First-principles data

Task: estimate the PET-OMat-S (machine-learned potential) result for Co1 Fe1 Pd1 V1 (space group Pmmm).
Answer: volume per atom 12.6 Å³ per atom

Q: What does PET-OMat-S (machine-learned potential) give for Mg2C3 (space group Pnnm) (-1% biaxial strain in the (001) plane)?
A: The volume per atom is 12.7 Å³ per atom.

Q: What does DFT (PBEsol) give for In1 N5 Sc4 (space group I4/m) (ε_biax = -1.5% in the (001) plane)?
A: The volume per atom is 11.2 Å³ per atom.

Task: estimate the PET-OMat-S (machine-learned potential) result for B1 In1 Ir2 (space group Cmcm) (+0.5% axial strain in the [010] direction).
Answer: volume per atom 14.1 Å³ per atom

Task: estimate the EAM (force field) result for Pt5Au (space group Cmmm).
Answer: volume per atom 15.4 Å³ per atom

Q: What does DFT (r2SCAN) give for In1 Pt2 Y2 (space group Immm)?
A: The volume per atom is 22.0 Å³ per atom.

Q: What does DFT (PBEsol) give for Al3 As4 Bi2 In3 (space group Cm)?
A: The volume per atom is 28.2 Å³ per atom.

Q: What does PET-OMat-S (machine-learned potential) give for Al1 Co2 Ga1 Ta8 (space group P422)?
A: The volume per atom is 16.5 Å³ per atom.

Task: estimate the DFT (LDA) result for Bi1 In1 Na1 (space group P1).
Answer: volume per atom 30.2 Å³ per atom

Task: estimate the vdW-DF3-opt1 result for bromine (space group I4/mmm).
Answer: volume per atom 27.8 Å³ per atom
As measured, Br (Cmce) has a volume of 32.57 Å³/atom (123 K, diffraction).

Q: What does DFT (r2SCAN) give for Al5 Sr2 Zn3 (space group P-4m2)?
A: The volume per atom is 21.0 Å³ per atom.

Task: estimate the DFT (PBEsol) result for Mn2 Zn3 Zr1 (space group P4/mmm) (remark: not the ground state).
Answer: volume per atom 14.5 Å³ per atom

Task: estimate the DFT (r2SCAN) result for Cu1 Sr1 (space group R-3m) (ε_biax = +0.75% in the (0001) plane).
Answer: volume per atom 31.5 Å³ per atom

Task: estimate the PET-OMat-S (machine-learned potential) result for Sc4As2PSe (space group P4/mmm).
Answer: volume per atom 20.1 Å³ per atom

Q: What does GFN1-xTB (tight binding) give for As1 Ga2 In2 P3 (space group Pm) (ε_biax = +1.5% in the (001) plane)?
A: The volume per atom is 24.7 Å³ per atom.

Q: What does PET-MAD-S 1.6 (machine-learned potential) give for Pd2 Pt6 Si1 (space group Immm) (-1% axial strain in the [010] direction)?
A: The volume per atom is 14.9 Å³ per atom.